formula, symmetry, case, functional, remark, result, experiment
LaPbO2Cl, No. 11, "(001) face, 15.8 Å thick layer", SevenNet-0+D3(BJ) (machine-learned potential), -, surface energy 0.51 J/m2, -
Ag2Se, No. 62, "(100) face, 10.5 Å thick layer", PBEsol, -, mean distance to the nearest neighbour 2.581 Å; distance between the film's outermost nuclei 9.154 Å; shortest distance between two atoms 2.528 Å, -
Nb2Mo, I4/mmm, "(001) surface, 9.7 Å film", LDA, -, density of states within about 0.2 eV of the Fermi level 1.232 states/eV per atom, -
monoclinic Cu2SiS3, -, "point defect Sb_Si, doped with 16.7% antimony", HSE06, -, theoretical widest gap near the Fermi level 1.985 eV; theoretical gap between filled and empty levels 0.000 eV, undoped Cu2SiS3 (Cc): band gap = 2.56 eV (powder)
ScPdAuZn, No. 216, "(110) face, 11.3 Å thick layer", r2SCAN, -, work function 4.01 eV, -
Fe4Ge, I4/m, "(110) surface, 4.4 Å film", r2SCAN, doubtful: it includes the strain energy of another functional's geometry, surface energy 2.74 J/m2, -
ErIr2Si2, No. 139, "(100) face, 4.0 Å thick layer", r²SCAN+SOC, doubtful, density of states within about 0.2 eV of the Fermi level 1.128 states/eV per atom, -
AuAsTe4, No. 12, "(010) face, 4.2 Å thick layer", r²SCAN+SOC, doubtful: it includes the strain energy of another functional's geometry, surface energy 0.23 J/m2, -
CoPtCu, P4mm, -, PBEsol, without LO-TO splitting, highest zone-center phonon 272 cm-1, -
CoPd5, No. 155, -, r2SCAN, -, density of states within about 0.4 eV of the Fermi level 1.089 states/eV per atom; spin polarisation near the Fermi level -40.74 %; largest spin moment on one atom 2.352 μB, -
Bi4V2O11, No. 2, "point defect Mo_V, substitution level 1/4", PBEsol, -, net spin moment of the cell 1 μB, -
beta-USi2, No. 191, "(11-20) face, 10.0 Å thick layer", PBEsol, -, density of states within about 0.2 eV of the Fermi level 2.019 states/eV per atom; spin polarisation near the Fermi level 53.41 %; largest spin moment on one atom 1.674 μB, -